Calculated properties

[r2SCAN] cubic AlLi₂Pt [F4̄3m]: calculated density = 7.217 g cm⁻³, average nearest-neighbor distance ⟨d_NN⟩ = 2.603 Å, unit cell dimension a = 6.011 Å, average distance from the Pt site to its 8 nearest neighbors = 2.603 Å [experiment: a = 5.996 Å (diffraction)]
[r2SCAN+D3(BJ)] triclinic CH₂N₄ [P1], at 2 GPa: volume = 9.1 Å³ per atom
[M06-HF] C40 tungsten disilicide, +1.6% uniaxial strain along [11-20]: computed E_g (direct) = 5.817 eV
[r2SCAN] tetragonal LaO₂ScTe [I4mm]: volume = 19.3 Å³ per atom
[MS-B86bl] 2H-niobium disulfide, +1% uniaxial strain along [11-20]: mean density of states in a window of roughly ±0.2 eV centred on E_F = 0.898 states/eV per atom
[PBEsol] monoclinic BaGa₂Ni₂ [C2/m]: ΔH_f = -0.35 eV per atom
[HSE06] hexagonal SiTa [P6̄m2]: volume = 15.7 Å³ per atom
[PET-OMat-S (machine-learned potential)] trigonal As₂Li₃Sc [P3̄m1], on the lattice of Li3GdAs2 (remark: without LO-TO splitting): highest Γ-point phonon frequency = 417 1/cm